Calculated properties

- PbSbAsO6 (space group P-31c), +2.4% (0001) biaxial strain, out-of-plane dimension fixed: r2SCAN+rVV10 calculated band gap 2.09 eV
- CaF2-type CoSi2, (110) biaxial strain, ε = -0.8%: LDA V/N 12.2 Å³/atom; vs experiment: unstrained CoSi2 (Fm-3m): volume 12.87 Å³/atom (diffraction)